| Compound | Symmetry | Case | Functional | Remark | Magnetization M [μB per atom] | observed |
|---|---|---|---|---|---|---|
| Cr2F5 | C2/c | -1.5% uniaxial strain along [010] | PBE | - | 1.00 | - |
| Ag<sub>2</sub>Co | Fm-3m | - | optB88-vdW | - | 0.58 | - |
| BaMoP2O8 | C2/m | -2% uniaxial strain along [001] | LDA | - | 0.17 | - |
| lead ferrotantalate | Pmm2 | -2% biaxial strain in the (010) plane | rSCAN | not the ground state | 0.48 | - |
| Fe<sub>2</sub>K<sub>14</sub>O<sub>9</sub> | P1 | - | r²SCAN | - | 0.00 | - |
| FeLaNaO<sub>6</sub>Ta | F-43m | at 6 GPa | r²SCAN | - | 0.10 | - |
| ZrMoCr4 | P-3m1 | - | PBE | - | 0.00 | - |
| Rb2VFeF8 | P2/c | - | r²SCAN | - | 0.25 | - |
| CdFeO<sub>8</sub>Te<sub>3</sub> | C2 | - | r²SCAN | - | 0.00 | - |
| CuFCl | F-43m | - | PBEsol | - | 0.00 | - |
| CoFe<sub>2</sub>Ni | P3m1 | - | PBE | - | 1.83 | - |
| super-tetragonal bismuth iron oxide | - | +1.6% biaxial strain in the (001) plane | vdW-DF | - | 0.00 | BiFeO3 (perovskite): saturation moment per atom 0.01 μB (in a saturating field, 5 K, weak ferromagnetism of canted antiferromagnet, epitaxial film, SQUID magnetometry) |
| CrNi<sub>3</sub> | R-3m | -2.4% biaxial strain in the (0001) plane | PBEsol | - | 0.28 | - |
| MoFeNi | P3m1 | - | LDA | doubtful | 0.75 | - |
| B<sub>2</sub>O<sub>7</sub>SrTi<sub>2</sub> | R32 | +1.5% uniaxial strain along [11-20] | LDA+U | - | 0.17 | - |
| CoLu<sub>2</sub>MnO<sub>6</sub> | P2<sub>1</sub>/c | - | PBE+U | - | 0.60 | saturation moment per atom 0.6 μB (monoclinic double perovskite, ceramic, in a saturating field, 0.5 K, pulsed-field extraction magnetometry) |
| Sr₂VReS₆ | Fm3̄m | - | r²SCAN | - | 0.00 | - |
| AlCoNi | I4mm | - | LDA | - | 0.17 | - |
| Co<sub>5</sub>Fe<sub>6</sub>V | Cmmm | - | WC | doubtful | 1.93 | - |
| o-lithium manganese dioxide | - | +1% biaxial strain in the (010) plane | LAK | - | 0.00 | - |
| CdCo<sub>3</sub>O<sub>4</sub> | R-3c | - | r²SCAN | - | 0.00 | - |
| S<sub>6</sub>Sn<sub>2</sub>V | P-3m1 | -2% biaxial strain in the (0001) plane | LDA | - | 0.11 | - |
| CdFe<sub>2</sub>O<sub>6</sub>Sr<sub>3</sub> | C2/m | - | PBEsol | - | 0.55 | - |
| Fe5Pt2Ni3 | P2/m | at 12 GPa | r²SCAN | - | 1.70 | - |